Calculated properties

[HSE] Na3TeF (Pm-3m, No. 221), (001) biaxial strain, ε∥ = +1.5%, ε⊥ = 0: calculated band gap = 2.92 eV
[EAM (force field)] CoPt2Cu2Al (Fmm2, No. 42), external pressure of 6 GPa (remark: doubtful: it relaxed to a cell whose proportions differ from the given one's by over 8%): volume = 12.9 Å³ per atom
[DFT-LDA] stannite-type CuMn2InSe4: hole mass (harmonic mean over directions) = 0.749 m_e, largest spin moment on one atom = 4.547 μB
[GGA-PBEsol] InAlGe2O7 (C2/m): density = 5.207 g/cm³, mean distance to the nearest neighbour = 1.801 Å, lattice constant a = 10.47 Å, lattice constant b = 8.403 Å, lattice constant c = 6.385 Å, β of the conventional cell = 115.0 °
[GGA-PBEsol] NaFeF3 (Cmcm, No. 63): lattice constant a = 2.933 Å, lattice constant b = 10.46 Å, lattice constant c = 7.457 Å, density = 3.945 g/cm³, mean distance to the nearest neighbour = 2.107 Å, shortest distance from Fe to its first shell of neighbours = 2.025 Å [measured: a = 3.138, b = 10.209, c = 7.459 Å (300 K, diffraction, on the paper's own axes)]
[GGA-PBEsol] Pd2Au3AgIn3 (P-62m), at 5 GPa: volume = 17.1 Å³ per atom
[r2SCAN+rVV10] Nb2CoCu (I4/mmm), -3% uniaxial strain along [110]: volume = 14.1 Å³ per atom
[HSEsol] Heusler NbCo2Al (Fm-3m, No. 225), external pressure of 8 GPa: net magnetic moment = 0.50 μB per atom [measured: NbCo2Al (L2_1, Fm-3m) at ambient pressure: saturation moment per atom = 0.338 μB]
[BEEF-vdW] TiMo3 (Immm) (remark: doubtful: it includes the strain energy of another functional's geometry): formation energy = -0.12 eV per atom
[HSE] Cd3Zn2Se3Te2 (R3m) (remark: doubtful: it includes the strain energy of another functional's geometry): formation energy = -0.44 eV per atom
[r²SCAN] Au2Al (P63/mmc, No. 194): lattice constant a = 4.514 Å, lattice constant c = 5.628 Å, density = 14.07 g/cm³, mean distance to the nearest neighbour = 2.676 Å
[evGW0@r2SCAN] LaSc3As4Se4 (Pm), +2.25% biaxial strain in the (010) plane: calculated band gap = 0.42 eV
[r²SCAN] RuBC (P21/m, No. 11): formation energy = 0.33 eV per atom
[DFT-LDA] Zr2NiPt (Pmc21, No. 26): density of states within about 0.2 eV of the Fermi level = 0.824 states/eV per atom
[GGA-PBEsol] Zr2HfPdSi4 (Pm, No. 6), +3.6% [100] uniaxial strain, lateral dimensions fixed: density of states within about 0.2 eV of the Fermi level = 0.551 states/eV per atom, energy relative to the unstrained cell = 15.71 meV/atom, uniaxial stress, positive in tension = 7.946 GPa
[HSE] Mg2SnSiN4 (I-42m), +1% uniaxial strain along [001], other dimensions held: mean distance to the nearest neighbour = 1.883 Å, shortest distance from N to its first shell of neighbours = 1.767 Å, longest distance from N to its first shell of neighbours = 1.767 Å